Thermal expansion at 300 K: theory against experiment

rock-salt ZrN (Fm-3m): experiment: 7.24 10⁻⁶/K (293 to 1373 K, 4.4% porosity); 7.2 10⁻⁶/K (cubic, 293 to 1273 K) | calculated: LDA 5.807 10⁻⁶/K; a learned potential, quasi-harmonic to first order, on a structure that the potential relaxed and DFT didn't 6.1 10⁻⁶/K; PET-OMAD-S (machine-learned potential) 6.803 10⁻⁶/K; r²SCAN 6.9 10⁻⁶/K; GGA-PBEsol 6.1 10⁻⁶/K
bcc Fe: experiment: 11.7 10⁻⁶/K (ingot iron); 12 10⁻⁶/K (bcc, 298 K); 12.3 10⁻⁶/K (α, bcc, 273 to 373 K); 12.1 10⁻⁶/K (alpha) | calculated: r2SCAN, quasi-harmonic to first order 11.9 10⁻⁶/K; r²SCAN 11.9 10⁻⁶/K
MoAlB MAB phase (Cmcm): experiment: 9.5 10⁻⁶/K (polycrystal, 298 to 1573 K, push-rod dilatometry) | calculated: PBEsol, quasi-harmonic to first order 7 10⁻⁶/K; PET-OMAD-S (machine-learned potential) 7.237 10⁻⁶/K; GGA-PBEsol 6.725 10⁻⁶/K
perovskite KZnF3: experiment: 15 10⁻⁶/K (295 K, X-ray diffraction) | calculated: PET-OMAD-S (machine-learned potential) 15.66 10⁻⁶/K; GGA-PBEsol 14.52 10⁻⁶/K; GGA-PBE 16.3 10⁻⁶/K
HgTe (F-43m): experiment: 4 10⁻⁶/K; 4.6 10⁻⁶/K (300 K) | calculated: GGA-PBEsol 5.572 10⁻⁶/K
α-Ga2O3 (R-3c): experiment: 9.347 10⁻⁶/K (along c, 273 K, constant); 11 10⁻⁶/K (α (corundum), powder, along c) | calculated: first-order quasi-harmonic phonons in HSE06 (with r2SCAN's k-mesh correction) 7 10⁻⁶/K; r²SCAN 6.513 10⁻⁶/K; GGA-PBEsol 6.998 10⁻⁶/K; fully quasi-harmonic phonons in HSE06 (with r2SCAN's k-mesh correction) 7.2 10⁻⁶/K; PET-OMAD-S (machine-learned potential) 7.345 10⁻⁶/K
Ruddlesden-Popper Sr3Fe2O6: experiment: 20 10⁻⁶/K (Ruddlesden-Popper, 298 to 1173 K, oxygen-excess) | calculated: r2SCAN+U 12.6 10⁻⁶/K; r2SCAN+U, quasi-harmonic to first order 11.8 10⁻⁶/K
hexagonal LaBr3: experiment: 13.46 10⁻⁶/K (hexagonal, single crystal, along c); 28.12 10⁻⁶/K (hexagonal, single crystal, in the basal plane, normal to the prismatic plane) | calculated: GGA-PBEsol 19.06 10⁻⁶/K
AuCu3-type YIn3 (Pm-3m): experiment: 18.2 10⁻⁶/K (293 K, X-ray diffraction) | calculated: GGA-PBEsol 17.36 10⁻⁶/K; PET-OMAD-S (machine-learned potential) 20.47 10⁻⁶/K; r2SCAN+rVV10 18.8 10⁻⁶/K; r2SCAN+rVV10, quasi-harmonic to first order 17 10⁻⁶/K; PBEsol, quasi-harmonic to first order 17.7 10⁻⁶/K
C (Fd-3m): experiment: 1 10⁻⁶/K (293 K, selected literature value); 1.05 10⁻⁶/K (diamond, 298 K) | calculated: GGA-PBE 1.099 10⁻⁶/K; PET-OMAD-S (machine-learned potential) 1.263 10⁻⁶/K; r²SCAN 1.1 10⁻⁶/K; GGA-PBEsol 1.033 10⁻⁶/K; LDA 0.991 10⁻⁶/K
spinel MnFe2O4: experiment: 12.5 10⁻⁶/K (spinel, mean value) | calculated: r2SCAN+U, quasi-harmonic to first order 6.4 10⁻⁶/K; r2SCAN+U+rVV10, quasi-harmonic to first order 6 10⁻⁶/K; r2SCAN+U 6.4 10⁻⁶/K; r2SCAN+U+rVV10 6.1 10⁻⁶/K
fergusonite LaNbO4 (C2/c): experiment: 15 10⁻⁶/K (monoclinic fergusonite-type, average below the monoclinic-tetragonal transition); 14 10⁻⁶/K (monoclinic fergusonite-type, average below the monoclinic-tetragonal transition) | calculated: GGA-PBEsol 10.86 10⁻⁶/K; PBEsol, quasi-harmonic to first order 12.5 10⁻⁶/K; PET-OMAD-S (machine-learned potential) 6.995 10⁻⁶/K